InGa$_2$As$_2$Sb [P3m1, trigonal], (11$\bar{2}$0) surface plane, 6.4-Å-thick slab; PBE; computed min. direct gap 0.529 eV
ordered BiSbS$_{1.5}$Te$_{1.5}$ [Cm, monoclinic], two-dimensional crystal, 1 ML; HSE06; computed min. direct gap 1.544 eV
ordered ZnS$_{0.4}$Se$_{0.4}$Te$_{0.2}$ [I$\bar{4}$m2, tetragonal], (100) surface plane, 8.1-Å-thick slab; HSE06; computed min. direct gap 2.454 eV
ordered Sn$_{0.5}$Ge$_{0.5}$O$_2$ [P2$_1$/c, monoclinic], (010) surface plane, 7.0-Å-thick slab; PBE; computed min. direct gap 1.677 eV
orthorhombic tridymite (SiO2) [C2221], (110) surface, 4.4 Å film; HSE06@PBE; computed min. direct gap 7.242 eV [measured: bulk SiO2 (P42/mnm): optical gap 8.75 eV (single crystal, 290 K, optical absorption threshold)]
PbSnO$_2$ [P2$_1$/m, monoclinic]; HSE06@PBE; computed min. direct gap 2.747 eV
HfGeO4 [Cmmm], (010) surface, 13.4 Å film; PBE; computed min. direct gap 1.373 eV
PbGeO$_2$ [Pc, monoclinic]; HSE06@PBE; computed min. direct gap 3.174 eV
vacancy-ordered double perovskite Rb2TeCl6 [Fm-3m]; LDA; computed min. direct gap 2.671 eV
NaBiTe$_2$ [R3m, rhombohedral], (11$\bar{2}$0) surface plane, 10.5-Å-thick slab; LDA; computed min. direct gap 0.963 eV
BiSb3Se2Te4 [Pm], sheet, 2 layers; PBE+D3(BJ); computed min. direct gap 0.464 eV
Janus SnSSe [P3m1], sheet, 2 layers; HSE06@PBE; computed min. direct gap 1.873 eV
ordered Ga$_{0.4}$Al$_{0.6}$As$_{0.8}$Sb$_{0.2}$ [R3m, rhombohedral]; PBE+D3(BJ) (remark: doubtful: the gap is so narrow that the bands may be crossed or inverted); computed min. direct gap 0.078 eV
WMoS4 [C2/m]; HSE06@PBE; computed min. direct gap 2.077 eV [measured: WMoS4 (alloy, P63/mmc): smallest direct gap 1.92 eV (80 K, reflectance)]
In2AlAsSb2 [Imm2], (010) surface, 6.6 Å film; PBEsol; computed min. direct gap 0.512 eV
2H-CuGaO2 [P63/mmc], (11-20) surface, 4.5 Å film; HSEsol; computed min. direct gap 2.020 eV [measured: CuGaO2 (Pna21): optical gap 1.47 eV (at an unstated temperature, by diffuse reflectance, on a powder)]
ordered In$_{0.5}$Ga$_{0.5}$Se [R3m, rhombohedral], two-dimensional crystal, 2-layer-thick film; HSE06@PBE; computed min. direct gap 1.766 eV
Sr$_3$P$_4$ [Fdd2, orthorhombic]; PBEsol; computed min. direct gap 1.008 eV
GeSc2Se2Te2 [Imm2], (010) surface, 8.7 Å film; PBE; computed min. direct gap 0.766 eV
SnGeSb$_2$Te$_5$ [Cm, monoclinic], (010) surface plane, 12.4-Å-thick slab; r2SCAN; computed min. direct gap 0.665 eV
Al2S3 [R-3c], (10-10) surface, 5.2 Å film; HSE06; computed min. direct gap 4.082 eV [measured: bulk Al2S3 (α, P61): band gap 4.1 eV (300 K)]
ZrS$_2$ [Pca2$_1$, orthorhombic], (100) surface plane, 12.8-Å-thick slab; LDA; computed min. direct gap 1.255 eV
ordered W$_{0.5}$Mo$_{0.5}$Te$_2$ [Cm, monoclinic], two-dimensional crystal, 2-layer-thick film; HSEsol; computed min. direct gap 1.385 eV
Mg$_2$Ge$_3$O$_8$, (100) thin film, slab thickness of about 10 Å, indexed in the ordered cell, Mg atoms nearest the surface replaced with Sn; HSE06@PBE; computed min. direct gap 4.728 eV